{"compound": "Hg2AlIn7Sb8Te2", "space_group": "Pm", "method": "PET-OMAD-S (machine-learned potential)", "volume per atom [Å^3/atom]": 34.0}
{"compound": "Pt-Ag compound PtAg2", "space_group": "No. 164", "method": "EAM (force field)", "volume per atom [Å^3/atom]": 15.8}
{"compound": "1T-SiTe2", "space_group": "P-3m1", "method": "r2SCAN+rVV10", "volume per atom [Å^3/atom]": 28.0}
{"compound": "Hf4Cu11Ni", "space_group": "Cm", "method": "DFT-PBEsol", "volume per atom [Å^3/atom]": 13.6}
{"compound": "potassium palladium cadmium chloride K2PdCd2Cl8", "space_group": "No. 12", "method": "DFT-PBEsol", "volume per atom [Å^3/atom]": 24.8}
{"compound": "ordered In0.75Ga0.25As0.25P0.25Sb0.5", "space_group": "No. 38", "method": "DFT-r2SCAN", "volume per atom [Å^3/atom]": 29.5}
{"compound": "wurtzite AlN", "method": "BLYP", "volume per atom [Å^3/atom]": 10.8, "lab value": "volume = 10.43 Å³/atom (diffraction)"}
{"compound": "manganese iron cobalt germanide Mn6Fe2Co3Ge", "space_group": "No. 38", "method": "PET-OMat-S (machine-learned potential)", "volume per atom [Å^3/atom]": 12.0}
{"compound": "calcium scandium selenide Ca2Sc3Se6", "space_group": "No. 12", "method": "DFT-HSE06", "volume per atom [Å^3/atom]": 24.3}
{"compound": "YbNiGa", "space_group": "Pnma", "method": "DFT-PBEsol", "volume per atom [Å^3/atom]": 16.9}
{"compound": "lutetium bismuth oxide LuBiO4", "space_group": "No. 14", "method": "DFT-r2SCAN", "volume per atom [Å^3/atom]": 13.1}
{"compound": "La-Au-Zn-Al compound LaAu2ZnAl", "space_group": "No. 119", "method": "DFT-r2SCAN", "volume per atom [Å^3/atom]": 21.0}
{"compound": "IrPtNi2Al4", "space_group": "I4mm", "method": "MACE-MPA-0 (machine-learned potential)", "volume per atom [Å^3/atom]": 13.3}
{"compound": "ordered NbCoSi0.75Ge0.25", "space_group": "No. 215", "method": "OFR2", "volume per atom [Å^3/atom]": 14.6}
{"compound": "Ta2Co2Al", "space_group": "P4/mbm", "method": "SevenNet-0 (machine-learned potential)", "volume per atom [Å^3/atom]": 14.5}
{"compound": "ordered HgS0.5Te0.5", "space_group": "No. 122", "method": "PET-MAD-S 1.6 (machine-learned potential)", "volume per atom [Å^3/atom]": 30.5}
{"compound": "Zn-Cd-In-Ga compound Zn2CdInGa2", "space_group": "No. 99", "method": "PET-MAD-S 1.6 (machine-learned potential)", "volume per atom [Å^3/atom]": 19.0}
{"compound": "Ta-Pd compound TaPd", "space_group": "No. 129", "method": "DFT-r2SCAN", "volume per atom [Å^3/atom]": 16.4}
{"compound": "lithium strontium selenide Li2SrSe2", "space_group": "No. 164", "method": "DFT-r2SCAN", "volume per atom [Å^3/atom]": 23.2}
{"compound": "ordered Ta0.25Nb0.75Mo", "space_group": "No. 10", "method": "DFT-HSE06", "volume per atom [Å^3/atom]": 16.5}
{"compound": "Ti-W-Al compound Ti2WAl", "space_group": "No. 225", "method": "EAM (force field)", "volume per atom [Å^3/atom]": 17.6}
{"compound": "zirconium manganese aluminum silicide Zr3MnAl3Si2", "space_group": "No. 189", "method": "DFT-PBEsol", "volume per atom [Å^3/atom]": 16.3}
{"compound": "Ta4GaAlC2", "space_group": "Amm2", "method": "DFT-r2SCAN", "volume per atom [Å^3/atom]": 14.3}
{"compound": "barium copper silver oxide Ba2Cu3AgO4", "space_group": "No. 12", "method": "DFT-PBEsol", "volume per atom [Å^3/atom]": 16.6}